Computed values

Crystal	Space group	System	observed	Functional	Remark	Result
Cd3Zn2O5	R-3m, rhombohedral	-1% [0001] uniaxial strain	-	GGA-PBE	-	length of lattice vector a 3.247 Å; c 39.72 Å; crystal density 7.527 g cm⁻³; average nearest-neighbor distance 2.264 Å; distance from cadmium to the closest atom in its first coordination shell 2.350 Å; maximum first-shell bond length around cadmium 2.366 Å
tetragonal BaO2	I4/mmm	+2% biaxial strain in the (110) plane	-	MACE-MPA-0 (machine-learned potential)	-	strain-induced change in total energy 6.564 meV/atom; average in-plane stress (σxx + σyy)/2 (tensile > 0) 2.856 GPa
CdI2-type stannic selenide	-	+2% strain along the [1-100] axis, no transverse cell relaxation	-	PBE+D3	-	strain-induced change in total energy 2.937 meV/atom; uniaxial stress σ (positive in tension) 1.870 GPa
CsRbOs4O12	I-4m2, tetragonal	-	-	MACE-MPA-0 (machine-learned potential)	doubtful	isotropic shear modulus μ (Hill approximation) 58.64 GPa; Young's modulus (Voigt–Reuss–Hill average) 150.7 GPa; elastic modulus C11 201.7 GPa; elastic modulus C12 61.03 GPa; elastic modulus C13 87.02 GPa; elastic modulus C33 176.3 GPa
SnSi4CGe4	R3m, rhombohedral	at 3 GPa	-	GFN1-xTB (tight binding)	-	N(E) within ~0.2 eV of EF 0.119 states/eV per atom
Nb8AsP7	C2, monoclinic	-	-	MACE-MPA-0 (machine-learned potential)	-	min. optical phonon freq. at Γ (imag. as negative) 108.9 cm⁻¹
Co4Al3Fe	P4/mmm, tetragonal	(100)-plane biaxial strain: +3%, cell clamped out of plane	-	EAM (force field)	-	strain-induced change in total energy 15.93 meV/atom; average in-plane stress (σxx + σyy)/2 (tensile > 0) 5.845 GPa
KNaSe	P4/nmm, tetragonal	in the unit cell of NaAgSe	-	LDA (VWN)	-	orientationally averaged effective hole mass (harmonic average) 1.607 m₀
Sr2HfRuO6	I4/m, tetragonal	+1% equibiaxial strain in (001)	-	GGA-PBEsol	-	N(E) within ~0.2 eV of EF 0.271 states/eV per atom; spin polarization P close to the Fermi level -92.51 %; maximum site-projected spin moment 1.386 μ_B; strain-induced change in total energy 2.511 meV/atom; average in-plane stress (σxx + σyy)/2 (tensile > 0) 3.361 GPa
HfN	P-6m2	-	HfN (Fm-3m): band gap = 0 eV (a metal, no gap)	optB88-vdW	-	calculated VBM–CBM gap 0.00 eV
Zr3Al3C5	P63/mmc, hexagonal	+1% equibiaxial strain in (0001)	-	PET-MAD-S 1.6 (machine-learned potential)	-	strain-induced change in total energy 3.459 meV/atom; average in-plane stress (σxx + σyy)/2 (tensile > 0) 4.470 GPa
Ba3RhMn2O9	R3m	-	-	rSCAN	-	maximum site-projected spin moment 2.700 μ_B
muriate of potash	-	at 4 GPa	KCl (Fm-3m) at ambient pressure: volume = 31.08 Å³/atom (298 K, diffraction)	optB88-vdW	-	atomic volume 26.8 Å3/atom
Ge4SSeTe2	C2/m, monoclinic	at 2 GPa	-	revPBE	-	calculated VBM–CBM gap 0.00 eV
W3Mo5	Cmm2, orthorhombic	+3.6% strain along the [100] axis, no transverse cell relaxation	-	EAM (force field)	-	strain-induced change in total energy 28.24 meV/atom; uniaxial stress σ (positive in tension) 15.07 GPa
Pd2Cu2InSnBi2	P3m1, trigonal	-	-	GGA-PBEsol	-	atomic volume 20.2 Å3/atom
Cd2Hg2SeTe3	Cm	-	-	DFT-LDA	doubtful: it includes the strain energy of another functional's geometry	formation enthalpy -0.23 eV/atom
InGaP2	P3m1, trigonal	-	InGaP2 (alloy, F-43m): electron mass = 0.092 m_e (film, optically detected cyclotron resonance)	GGA-PBE	-	conduction-band effective mass 0.07 m₀
NaSb	P21/c, monoclinic	-	band gap = 0.82 eV	PBE+D3(BJ)	-	calculated VBM–CBM gap 0.39 eV
Sc3RuIr2P3	Amm2, orthorhombic	+2% equibiaxial strain in (010)	-	GGA-PBEsol	-	length of lattice vector a 3.871 Å; lattice constant b 10.85 Å; c 6.482 Å; crystal density 8.702 g cm⁻³; average nearest-neighbor distance 2.509 Å; distance from phosphorus to the closest atom in its first coordination shell 2.422 Å
BaPbSn2S4	C2/m, monoclinic	-	-	GGA-PBEsol	-	calculated minimum direct band gap 0.854 eV
caesium tetrachlorocuprate	I4/mmm, tetragonal	-	-	SevenNet-l3i5 (machine-learned potential)	-	formation enthalpy -1.40 eV/atom
RbTe2Se6	R-3m, rhombohedral	at 1 GPa	-	r²SCAN	-	N(E) within ~0.4 eV of EF 0.451 states/eV per atom
orthorhombic perovskite sodium metatantalate	Pnma, orthorhombic	at 8 GPa	NaTaO3 (Pnma) at ambient pressure: volume = 12.54 Å³/atom (diffraction)	GGA-PBEsol	-	atomic volume 11.1 Å3/atom
CoPtSi2	Pm, monoclinic	at 6 GPa	-	r²SCAN	-	N(E) within ~0.4 eV of EF 0.201 states/eV per atom
SbBN2	P-6m2, hexagonal	-	-	rev-vdW-DF2	-	atomic volume 12.1 Å3/atom
Al2ScInN4	R3m, rhombohedral	-	-	r²SCAN	-	calculated minimum direct band gap 2.901 eV
NbMoS3Se	-	2D form	-	AM05	-	N(E) within ~0.2 eV of EF 0.570 states/eV per atom
Cu2H2OS	Pm, monoclinic	-1.6% equibiaxial strain in (001)	-	GGA-PBE	-	maximum first-shell bond length around copper 2.317 Å; strain perpendicular to the (001) plane 2.503 %
CdMgSTe	R3m, rhombohedral	+1% equibiaxial strain in (10-10)	-	GGA-PBEsol	-	calculated minimum direct band gap 0.556 eV
SnSi3C2Ge2	P3m1, trigonal	-	-	PET-MAD-S 1.6 (machine-learned potential)	-	elastic modulus C44 46.44 GPa
BaAlGeH	P3m1, trigonal	-0.75% [0001] uniaxial strain	unstrained BaAlGeH (P3m1): highest zone-centre phonon = 1250 cm⁻¹ (powder, infrared and inelastic neutron scattering)	GGA-PBEsol	without LO-TO splitting	top zone-centre optical mode 1245 cm⁻¹